Calculated properties

Q: What does vdW-DF-C09 give for TiCd (P4/nmm) (+2% (001) biaxial strain) (remark: doubtful)?
A: The energy relative to the unstrained cell is 6.416 meV/atom.

Task: estimate the LDA result for Ti<sub>2</sub>AlC MAX phase (P6<sub>3</sub>/mmc) (-2% (0001) biaxial strain).
Answer: volume 12.9 Å³ per atom

Task: estimate the PBEsol result for antifluorite Li<sub>2</sub>S.
Answer: bulk modulus 43 GPa
When Li2S (Fm-3m) is measured, the bulk modulus is 41 GPa.

Q: What does PBEsol give for L12 Pt<sub>3</sub>Ag?
A: The lowest optical phonon at the zone centre (negative if imaginary) is 124.3 cm⁻¹, the electron-phonon coupling constant λ is 0.343 and the electrons' mean free path at 300 K is 12.05 nm.

Task: estimate the TPSS result for Ti<sub>2</sub>RuCu (P4/mmm).
Answer: density of states within about 0.2 eV of the Fermi level 0.953 states/eV per atom and mean Fermi velocity 2.685 10⁵ m/s

Task: estimate the HSE06@PBE result for wurtzite ZnS (P6<sub>3</sub>mc).
Answer: theoretical band gap 3.50 eV
When it is measured, the band gap is 3.87 eV.

Task: estimate the PBEsol result for SnSb (I4mm).
Answer: density of states within about 0.2 eV of the Fermi level 0.345 states/eV per atom, mean Fermi velocity 12.47 10⁵ m/s, Drude plasma energy (mean over directions) 7.105 eV, Drude plasma energy (in the basal plane) 8.419 eV, Drude plasma energy (along c) 3.112 eV and resistivity times mean free path, ρλ (mean over directions) 13.23 10⁻¹⁶ Ω m²

Q: What does LDA give for GaBP2 (P3m1) (remark: doubtful: the gap is so narrow that the bands may be inverted)?
A: The mean electron effective mass is 0.32 electron masses.

Task: estimate the MACE-MPA-0 (machine-learned potential) result for AlCo<sub>2</sub>Ag (P4/mmm).
Answer: shear modulus (Hill average) 55.16 GPa, Young's modulus (Hill average) 145.8 GPa, elastic constant C11 178.4 GPa, elastic constant C12 109.1 GPa, elastic constant C13 124.7 GPa and elastic constant C33 152.1 GPa

Task: estimate the PET-OMAD-S (machine-learned potential) result for MAX-phase Ti<sub>2</sub>AlN.
Answer: volume 12.9 Å³ per atom

Q: What does PBEsol give for zinc-blende InP (F-43m) (at 2 gigapascals)?
A: The mean electron effective mass is 0.06 electron masses.
When InP (F-43m) at ambient pressure is measured, the electron mass is 0.077 m_e (at Γ).

Task: estimate the mBJ result for MgSiO<sub>3</sub> (R-3c).
Answer: theoretical band gap 6.08 eV
When MgSiO3 (enstatite, Pbca) is measured, the band gap is 8.8 eV (300 K, normal-incidence specular reflectance).

Q: What does PBEsol give for BAlN<sub>2</sub> (P-4m2)?
A: The long-wavelength refractive index (mean over directions) is 2.204 and the birefringence (extraordinary less ordinary index) is 0.004.

Task: estimate the WC result for HfNi2Si2 (I4/mmm).
Answer: density of states within about 0.2 eV of the Fermi level 0.526 states/eV per atom

Q: What does PBEsol+SOC give for antiperovskite Sc3InC (Pm-3m)?
A: The volume is 18.3 Å³ per atom.

Task: estimate the SCAN result for Li3Sb (Fm-3m).
Answer: theoretical band gap 1.02 eV
When it is measured, the band gap is 1.25 eV (β).

Task: estimate the PBE result for NbWCN (P3m1).
Answer: volume 10.8 Å³ per atom

Q: What does r2SCAN give for ordered Ge<sub>0.75</sub>Si<sub>0.25</sub> (P-4m2) (uniaxial [001] strain of +4.5%, laterally clamped)?
A: The theoretical smallest direct gap is 0.583 eV.

Task: estimate the r2SCAN result for TiMoGe (P3m1).
Answer: density of states within about 0.2 eV of the Fermi level 0.594 states/eV per atom, mean Fermi velocity 2.825 10⁵ m/s, elastic constant C11 177.3 GPa, elastic constant C12 127.5 GPa, elastic constant C13 136.6 GPa and elastic constant C33 219.5 GPa

Q: What does PBEsol give for Cu<sub>2</sub>RhPt (I4/mmm)?
A: The elastic constant C13 is 204.6 GPa, the elastic constant C33 is 236.2 GPa, the elastic constant C44 is 108.0 GPa, the Drude plasma energy (mean over directions) is 5.535 eV, the Drude plasma energy (in the basal plane) is 5.815 eV and the Drude plasma energy (along c) is 4.927 eV.

Task: estimate the r2SCAN result for alpha-Zr (P6<sub>3</sub>/mmc) (at 4.5 gigapascals).
Answer: density of states within about 0.2 eV of the Fermi level 0.825 states/eV per atom and mean Fermi velocity 3.864 10⁵ m/s

Q: What does PBE+D3(BJ) give for brucite (MgH<sub>2</sub>O<sub>2</sub>) (+2% (0001) biaxial strain)?
A: The bulk modulus is 50 GPa.
As measured, unstrained MgH2O2 (brucite, P-3m1) has a bulk modulus of 39.6 GPa.

Q: What does PBEsol give for Ca<sub>2</sub>MgWO<sub>6</sub> (Fm-3m) (remark: doubtful)?
A: The hole mass (harmonic mean over directions) is 1.265 m_e.

Task: estimate the PBEsol result for zinc-blende GaP (F-43m).
Answer: Poisson's ratio (Hill average) 0.242, longitudinal speed of sound in a polycrystal 6.128 km/s, transverse speed of sound in a polycrystal 3.573 km/s and elastic Debye temperature 434.1 K
Measurements on it find a Poisson's ratio of 0.307 (zincblende), a longitudinal speed of sound of 6.33 km/s, a transverse speed of sound of 3.75 km/s and a Debye temperature of 445 K (cubic, 300 K).

Task: estimate the r2SCAN result for GeC<sub>7</sub> (P-43m).
Answer: formation energy 0.73 eV per atom

Q: What does WC give for ScRh<sub>3</sub> (Pm-3m)?
A: The density of states within about 0.4 eV of the Fermi level is 0.914 states/eV per atom.

Q: What does GW (G₀W₀@PBE) give for BaS (Fm-3m) (fixed SrS cell)?
A: The theoretical band gap is 2.77 eV.
As measured, unstrained BaS (phase not stated) has a band gap of 3.81 eV (2 K, indirect, X-Γ).

Task: estimate the rSCAN result for RuNi (R-3m).
Answer: density of states within about 0.2 eV of the Fermi level 1.194 states/eV per atom and mean Fermi velocity 4.058 10⁵ m/s

Task: estimate the PBEsol result for B2 MgAu.
Answer: density of states within about 0.2 eV of the Fermi level 0.271 states/eV per atom, mean Fermi velocity 13.05 10⁵ m/s, shear modulus (Hill average) 33.12 GPa, Young's modulus (Hill average) 88.86 GPa, elastic constant C11 111.8 GPa and elastic constant C12 84.09 GPa

Q: What does r2SCAN give for AsAlNP (Pmm2)?
A: The formation energy is -0.14 eV per atom.

Q: What does HSE06@PBE give for ordered Cd<sub>0.5</sub>Zn<sub>0.5</sub>S (P-4m2)?
A: The theoretical smallest direct gap is 2.526 eV.

Task: estimate the PBEsol result for α-LiAlO<sub>2</sub> (R-3m) (shear strain of +1.12% between the [0001] and [1-100] directions).
Answer: bulk modulus 148 GPa